DFT (LDA) predicts that trigonal SnSiNSb (P3m1) (at 2 GPa) has a calculated band gap of 0.0 eV.
PBE+D3(BJ) gives In4Se3S (P3m1) (remark: doubtful) a mass density of 5.292 g cm⁻³.
rev-vdW-DF2 gives orthorhombic Sn6S5Se (Amm2) a calculated band gap of 0.2 eV.
PBE+U gives monoclinic Gd3Ni7P4 (C2/m) a unit-cell parameter a of 14.68 Å, a cell parameter along the b axis of 3.826 Å, a c-axis length of 8.968 Å and a conventional unit cell angle β of 126.7 °.
PBE+D2 predicts that hexagonal Ni6BSi2 (P-62m) (-1% biaxial strain in the (0001) plane) has a near-Fermi-level density of states (DOS, window half-width ≈ 0.2 eV) of 0.445 states/eV per atom.
PET-OMat-S+D3(BJ) (machine-learned potential) predicts that HScO2 (Pmn21) has a cell volume per atom of 9 Å³ per atom.
DFT-PBE gives a sheet of SnSTe a mean nearest-neighbour distance of 2.829 Å, a thickness between the outermost atoms of 4.060 Å, a unit-cell parameter a of 3.637 Å and an average nearest-neighbor distance at the 6-coordinate Sn site of 2.942 Å.
MACE-MPA-0 (machine-learned potential) gives hexagonal NiCoSn2 (P6/mmm) a GH of 61.12 GPa, an aggregate Young's modulus Y (VRH) of 157.0 GPa, an elastic stiffness coefficient c11 of 203.6 GPa, an elastic stiffness coefficient c12 of 94.31 GPa, an elastic stiffness coefficient c13 of 65.73 GPa and an elastic stiffness coefficient c33 of 233.6 GPa.
DFT-PBEsol predicts that RuCu3 (C2/m) has a cell volume per atom of 12 Å³ per atom.
DFT (r2SCAN) predicts that rhombohedral Li4BiFe3O8 (R-3m) has a largest on-site spin moment of 4.070 μB.
PBE+D3(BJ) gives PtS2 (P-3m1) a cell volume per atom of 17 Å³ per atom. In the lab, PtS2 (P-3m1) shows a volume of 18.26 Å³/atom (diffraction).
DFT (r2SCAN) gives BaCo2B2O6 (I4/mcm) a net magnetization of 0.0 μB/atom.
PBE0 gives β-chromium phosphate (remark: not the ground state) a largest on-site spin moment of 2.892 μB. Experimentally, it has an ordered moment of 2.55 μB (for Cr, give or take 0.1, at 5 K, by neutron diffraction, on a powder).
DFT-PBE predicts that hexagonal V3Al9Ge (P6_3/mmc) has a cell volume per atom of 16 Å³ per atom.
DFT-PBE predicts that cubic Sr2AgO6I (Fm-3m) has a frequency of the lowest Γ-point optical mode (negative values denote imaginary frequencies) of -177.8 cm-1.
DFT-PBE gives orthorhombic HfZr2Se6 (Immm) (remark: doubtful) a near-Fermi-level density of states (DOS, window half-width ≈ 0.2 eV) of 0.367 states/eV per atom.
DFT-PBEsol gives hexagonal TiNbAlC (P-6m2) a cell volume per atom of 14 Å³ per atom.
LAK predicts that orthorhombic ScPb2NbO6 (Amm2) (+1% biaxial strain in the (001) plane) has a calculated lowest direct bandgap of 3.243 eV. In the lab, unstrained ScPb2NbO6 (alloy, Pm-3m) shows a band gap of 3.2 eV (optical absorption edge).
PBE+D4 predicts that trigonal bismuth oxide (P-3m1) (at 4.5 GPa) has a cell volume per atom of 15 Å³ per atom. In the lab, Bi2O3 (P-421c) at ambient pressure shows a volume of 16.91 Å³/atom (diffraction).
DFT (r2SCAN) gives Ba3HfTi2O9 (Pmm2) (-1.6% uniaxial strain along [010]) an electron effective mass m* of 0.92 m₀.
revPBE gives monoclinic Fe3PtNi2 (C2/m) (+3% biaxial strain in the (001) plane, other dimensions held) a net magnetization of 1.7 μB/atom.
DFT-PBEsol predicts that CrMoN2 (Pmm2) has a near-Fermi-level density of states (DOS, window half-width ≈ 0.2 eV) of 0.644 states/eV per atom and a mean carrier speed at the Fermi energy of 3.424 10⁵ m/s.
DFT (r2SCAN) gives monoclinic Pd3Co5Si8 (Cm) (+3% uniaxial strain along [100]) a cell volume per atom of 13 Å³ per atom.
hybrid DFT (HSE06) gives monoclinic iron phosphorus trisulfide (C2/m) a largest on-site spin moment of 3.561 μB. Experimentally, it has an ordered moment of 4.52 μB (monoclinic layered, single crystal, for Fe, 2 K, single-crystal neutron diffraction).
DFT (r2SCAN) gives Pt2Ni2GeSi3 (Pm) (remark: doubtful: it includes the strain energy of another functional's geometry) a formation enthalpy of -0.5 eV atom⁻¹.
PBEsol+U gives Pb2HfTiS6 (Pmm2) (remark: doubtful: it relaxed to a cell whose proportions differ from the given one's by over 8%) an electron effective mass m* of 0.43 m₀.
SevenNet-0 (machine-learned potential) predicts that trigonal HfZr2Ti3N6 (P3m1) (-0.5% biaxial strain in the (11-20) plane) has an E_strain of 0.680 meV atom⁻¹ and an average in-plane stress (tensile positive) of -2.020 GPa.
LAK predicts that orthorhombic Mg2SnTiO6 (Pmm2) has a cell volume per atom of 13 Å³ per atom.
GFN1-xTB (tight binding) gives trigonal WMoS2Se2 (P3m1) (at 2 GPa) a cell volume per atom of 18 Å³ per atom.
DFT (LDA) predicts that rhombohedral MgFeO3 (R-3) (+2% uniaxial strain along [0001], other dimensions held) has a near-Fermi-level density of states (DOS, window half-width ≈ 0.2 eV) of 0.565 states/eV per atom, a spin polarization near the Fermi level of -100 % and a largest on-site spin moment of 1.663 μB.
TPSS predicts that tetragonal strontium aluminum tantalate (P4/mmm) (at 8 GPa) has a calculated lowest direct bandgap of 1.734 eV.
HSEsol predicts that a two-dimensional (2D) nanosheet of ScTeCl (+2% uniaxial strain along a shortest lattice vector) has an E_vac − E_CBM of 4.7 eV.